hexagonal titanium aluminum nitride Ti<sub>2</sub>AlN (No. 194), -0.5% biaxial strain in the (0001) plane
functional: r2SCAN meta-GGA
a-axis length: 2.963 Å
lattice constant c: 13.65 Å
ρ: 4.376 g cm⁻³
avg. NN distance r<sub>NN</sub>: 2.260 Å
minimum distance from Al to its nearest neighbors: 2.820 Å
largest Al–ligand distance in the first coordination shell: 2.963 Å
expt.: unstrained Ti2AlN (H phase, P63/mmc): density = 4.29 g/cm³ (from X-ray lattice parameters); unstrained Ti2AlN (P63/mmc): a = 2.989, c = 13.615 Å (powder, XRD)

monoclinic ZnHg<sub>3</sub>SeTe<sub>3</sub> (No. 6)
functional: r2SCAN meta-GGA
a-axis length: 7.768 Å
b-axis length: 4.501 Å
lattice constant c: 7.807 Å
ρ: 7.287 g cm⁻³
avg. NN distance r<sub>NN</sub>: 2.678 Å
conventional-cell β: 109.5 °

triclinic strontium chloride SrCl<sub>4</sub> (No. 2)
functional: r2SCAN meta-GGA
a-axis length: 5.353 Å
b-axis length: 7.882 Å
lattice constant c: 7.902 Å
ρ: 2.578 g cm⁻³
avg. NN distance r<sub>NN</sub>: 2.532 Å

AlTa<sub>2</sub>C MAX phase (No. 194), -1% biaxial strain in the (11-20) plane
functional: r2SCAN meta-GGA
a-axis length: 3.057 Å
lattice constant c: 13.79 Å
ρ: 11.82 g cm⁻³
avg. NN distance r<sub>NN</sub>: 2.328 Å
minimum distance from C to its nearest neighbors: 2.164 Å
largest C–ligand distance in the first coordination shell: 2.175 Å
expt.: unstrained AlTa2C (P63/mmc): a = 3.075, c = 13.83 Å, density = 11.46 g/cm³

orthorhombic yttrium cobalt ruthenium phosphide Y<sub>2</sub>CoRu<sub>3</sub>P<sub>4</sub> (No. 21), +1% biaxial strain in the (001) plane
functional: r2SCAN meta-GGA
a-axis length: 5.656 Å
b-axis length: 9.705 Å
lattice constant c: 5.572 Å
ρ: 7.209 g cm⁻³
avg. NN distance r<sub>NN</sub>: 2.452 Å
minimum distance from Co to its nearest neighbors: 2.297 Å

monoclinic lead cadmium tin selenide PbCdSn<sub>2</sub>Se<sub>4</sub> (No. 12), +1.5% biaxial strain in the (010) plane
functional: HSE06 hybrid DFT
a-axis length: 14.16 Å
b-axis length: 4.197 Å
lattice constant c: 7.508 Å
ρ: 6.604 g cm⁻³
avg. NN distance r<sub>NN</sub>: 2.900 Å
minimum distance from Pb to its nearest neighbors: 3.059 Å

monoclinic PtCaAs<sub>2</sub>O<sub>8</sub> (No. 12), +2% biaxial strain in the (001) plane
functional: r2SCAN meta-GGA
a-axis length: 8.166 Å
b-axis length: 5.569 Å
lattice constant c: 6.985 Å
ρ: 5.365 g cm⁻³
avg. NN distance r<sub>NN</sub>: 1.770 Å
largest O–ligand distance in the first coordination shell: 1.740 Å

epsilon-bismuth sesquioxide (No. 56), -3% biaxial strain in the (100) plane
functional: r2SCAN meta-GGA
remark: doubtful: two programs disagree under PBEsol
a-axis length: 5.307 Å
expt.: Bi2O3 (Pccn): a = 4.955, b = 12.73, c = 5.585 Å (293 K, diffraction, on the paper's own axes)

MnAl (P4/mmm), at 10 GPa
functional: DFT (PBEsol)
a-axis length: 2.896 Å
lattice constant c: 2.793 Å
ρ: 5.805 g cm⁻³
avg. NN distance r<sub>NN</sub>: 2.479 Å
minimum distance from Al to its nearest neighbors: 2.479 Å
largest Al–ligand distance in the first coordination shell: 2.479 Å
expt.: MnAl (τ (L1_0), P4/mmm) at ambient pressure: density = 5.2 g/cm³; MnAl (τ, tetragonally distorted CsCl type, P4/mmm) at ambient pressure: a = 2.77, c = 3.54 Å

Cd5SSeTe3 (R3m), -0.8% uniaxial strain along [0001]
functional: HSE06 hybrid DFT
a-axis length: 4.495 Å
lattice constant c: 54.61 Å
ρ: 5.505 g cm⁻³
avg. NN distance r<sub>NN</sub>: 2.694 Å
minimum distance from Se to its nearest neighbors: 2.650 Å
largest Se–ligand distance in the first coordination shell: 2.709 Å

rhombohedral Ga<sub>2</sub>In<sub>5</sub>AsSb<sub>6</sub> (No. 160)
functional: r2SCAN meta-GGA
a-axis length: 4.508 Å
lattice constant c: 77.39 Å
ρ: 5.556 g cm⁻³
avg. NN distance r<sub>NN</sub>: 2.720 Å

hexagonal TiNbAl intermetallic (No. 194)
functional: r2SCAN meta-GGA
a-axis length: 4.609 Å
lattice constant c: 5.447 Å
ρ: 5.561 g cm⁻³
avg. NN distance r<sub>NN</sub>: 2.682 Å